{"formula": "thallium plutonium bromide TlPu₂Br₆", "sg": "P3̄1m, No. 162", "xc": "r²SCAN+U", "field gradient Vzz (Tl) [×10²¹ V/m²]": -1.28, "field gradient's asymmetry (Tl)": 0.14, "field gradient Vzz (Br) [×10²¹ V/m²]": -8.47, "field gradient's asymmetry (Br)": 0.32, "quadrupole coupling size (Br) [MHz]": 63.2, "highest NQR line (Br) [MHz]": 32.1}
{"formula": "intermetallic ScRuAl₃", "sg": "Pm3̄m, No. 221", "xc": "DFT-r2SCAN", "states at the Fermi level per eV per atom of its element (Sc 3d)": 0.34, "states at the Fermi level per eV per atom of its element (Ru 4d)": 0.47, "states at the Fermi level per eV per atom of its element (Al 3p)": 0.16}
{"formula": "intermetallic Ca₂Zn₃InGa₄", "sg": "P4̄m2, No. 115", "xc": "DFT-r2SCAN", "elastic constant (C11) [GPa]": 112, "elastic constant (C12) [GPa]": 25.9, "elastic constant (C13) [GPa]": 43.7, "elastic constant (C33) [GPa]": 123, "elastic constant (C44) [GPa]": 39.3, "elastic constant (C66) [GPa]": 34.4}
{"formula": "C₃Cl₄S₂", "sg": "P2₁/c, No. 14", "xc": "r²SCAN+rVV10", "mean Bader charge (C) [e]": 0.03, "mean Bader charge (S) [e]": 0.45, "mean Bader charge (Cl) [e]": -0.24}
{"formula": "ClInPbS₂", "sg": "P2₁/m, No. 11", "xc": "r²SCAN+rVV10", "electron mass within layers [m_e]": 0.38, "electron density of states mass [m_e]": 0.80, "effective density of conduction states at 300 K [per cm³]": 1.8e+19, "distance to the next conduction band [eV]": 0.66, "hole mass [m_e]": 0.60, "hole mass within layers [m_e]": 0.41}
{"formula": "intermetallic Mn₃Pd₄Ga", "sg": "I4/mmm, No. 139", "xc": "DFT-r2SCAN", "interband ε2 (0.5 eV)": 48, "interband ε2 (0.75 eV)": 41, "interband ε2 (1 eV)": 35, "interband ε2 (1.25 eV)": 31, "interband ε2 (1.5 eV)": 26, "interband ε2 (2 eV)": 23}
{"formula": "intermetallic Ca₂RhAu", "sg": "P4/mmm, No. 123", "xc": "DFT-r2SCAN", "mean Bader charge (Ca) [e]": 1.32, "mean Bader charge (Rh) [e]": -1.48, "mean Bader charge (Au) [e]": -1.16}
{"formula": "intermetallic V₂W₃Mo", "sg": "C2/m, No. 12", "xc": "DFT-r2SCAN", "unscreened plasma energy of free electrons [eV]": 6.18, "least unscreened plasma energy over polarisations [eV]": 5.68, "lowest plasmon [eV]": 15.69, "plasmonic quality −ε1/ε2 at 633 nm": 0.05, "sunlight absorbed by an opaque piece [%]": 36, "daylight through a 10 nm film [%]": 18}
{"formula": "RbTlMgBr6", "sg": "P312", "xc": "r²SCAN+rVV10", "calculated least direct gap with spin-orbit coupling [eV]": 1.94}
{"formula": "intermetallic SmPdHg", "sg": "P6̄2m, No. 189", "xc": "DFT-r2SCAN", "colour CIELAB (L*)": 75, "colour CIELAB (a*)": 1, "colour CIELAB (b*)": 4, "colour CIELAB (C*)": 4}
{"formula": "vanadium manganese silicide VMn₂Si₆", "sg": "C222, No. 21", "xc": "DFT-r2SCAN", "net moment [μB/atom]": 0.00}
{"formula": "Ca₃OSi", "sg": "Pnma, No. 62", "xc": "r²SCAN + SOC", "r2SCAN gap with the coupling [eV]": 0.32, "observed": "band gap = 0.87 eV (powder, diffuse reflectance)"}
{"formula": "Tl2CeAg2S4", "sg": "C2/m", "xc": "r²SCAN + SOC", "valence spin splitting [meV]": 0.00, "valence spin splitting coefficient α [eV Å]": 0.00, "conduction spin splitting [meV]": 0.00, "conduction spin splitting coefficient α [eV Å]": 0.00}
{"formula": "K3Rh(C2O4)2Cl2·4H2O", "sg": "C2/m", "xc": "DFT-r2SCAN", "gap slope with pressure [meV/GPa]": 11.6, "calculated gap slope with log volume [eV]": -0.27, "calculated least direct gap slope with log volume [eV]": -0.22, "hydrostatic bulk modulus [GPa]": 23.0}
{"formula": "Sc2InGe", "sg": "P21/m", "xc": "DFT-r2SCAN", "unscreened plasma energy of free electrons [eV]": 3.36, "least unscreened plasma energy over polarisations [eV]": 2.32, "lowest plasmon [eV]": 14.04, "sunlight absorbed by an opaque piece [%]": 51, "daylight through a 10 nm film [%]": 28, "width of hyperbolic range [eV]": 0.00}
{"formula": "intermetallic Pd₄Zn₃In", "sg": "R3̄m, No. 166", "xc": "DFT-r2SCAN", "interband ε2 (0.5 eV)": 53, "interband ε2 (0.75 eV)": 18, "interband ε2 (1 eV)": 9.3, "interband ε2 (1.25 eV)": 6.2, "interband ε2 (1.5 eV)": 4.6, "interband ε2 (2 eV)": 5.3}
{"formula": "Ca5Pd4Au", "sg": "P4/mmm", "xc": "DFT-r2SCAN", "remark": "metallic, and in good metals electrons carry most of the heat", "bulk over shear modulus": 2.33, "longitudinal sound speed [km/s]": 3.89, "transverse sound speed [km/s]": 2.03, "mean sound speed [km/s]": 2.27, "Debye temperature [K]": 242, "minimum lattice thermal conductivity [W/(m K)]": 0.57}
{"formula": "Sc3Pd3Zn2", "sg": "P63/mcm", "xc": "DFT-r2SCAN", "width of hyperbolic range [eV]": 0.00, "mean interband ε2 from 800 to 2500 nm": 50}
{"formula": "Li3Zn2Sn4", "sg": "P63/mmc", "xc": "DFT-r2SCAN", "interband ε2 (3 eV)": 23, "interband ε2 (5 eV)": 5.1}
{"formula": "bismuth titanium sulfide BiTiS₃", "sg": "Pnma, No. 62", "xc": "r²SCAN+rVV10", "electrons per atom (filled shells, Bi 6s)": 1.9, "band centre from the Fermi level (filled shells, Bi 6s) [eV]": -11.40, "electrons per atom (filled shells, Bi 6p)": 2.2, "electrons per atom (filled shells, Ti 3d)": 2.7, "band centre from the Fermi level (filled shells, Ti 3d) [eV]": -2.89, "electrons per atom (filled shells, S 3p)": 4.7}
{"formula": "Cs₂Pb₂Se₂Te", "sg": "C2/m, No. 12", "xc": "r²SCAN shifted to the HSE06 gap + SOC", "refractive index at long wavelengths": 2.87, "electronic permittivity": 8.24, "refractive index at 589 nm": 3.04, "birefringence at long wavelengths": 0.584, "birefringence at 589 nm": 1.024, "onset of direct absorption at 1 per μm [eV]": 1.22}
{"formula": "intermetallic TaNi₁₂In₃", "sg": "P4/mmm, No. 123", "xc": "DFT-r2SCAN", "resistivity times mean free path along worst axis [×10⁻¹⁶ Ω m²]": 46.9, "spin polarisation of current [%]": 20}
{"formula": "AgOSSb", "sg": "P2₁, No. 4", "xc": "r²SCAN shifted to the HSE06 gap", "calculated onset above band gap [eV]": 0.62, "onset of direct absorption at 10 per μm [eV]": 3.20, "direct absorption at 589 nm [per μm]": 2.8, "efficiency of an ideal solar cell 0.5 μm thick by direct absorption [%]": 13.2}
{"formula": "SbSeSn₂", "sg": "P4/mmm, No. 123", "xc": "r²SCAN+rVV10", "unscreened plasma energy of free electrons [eV]": 5.38, "least unscreened plasma energy over polarisations [eV]": 5.20, "lowest plasmon [eV]": 15.24, "plasmonic quality −ε1/ε2 at 633 nm": 0.58, "sunlight absorbed by an opaque piece [%]": 30, "daylight through a 10 nm film [%]": 13}